* ZrW2O8 [P213]: PBE+D3 (remark: D3 may have made this false) stiffness matrix element C33 140 GPa, stiffness matrix element C44 25.8 GPa, stiffness matrix element C66 25.8 GPa; vs measured: C44 = 27.4 GPa (alpha, cubic, 300 K, resonant ultrasound)
* B2 TiCo [Pm-3m]: revPBE+D3 stiffness matrix element C33 277 GPa, stiffness matrix element C44 81.1 GPa, stiffness matrix element C66 81.1 GPa; vs measured: C44 = 68 GPa (rectangular parallelepiped resonance)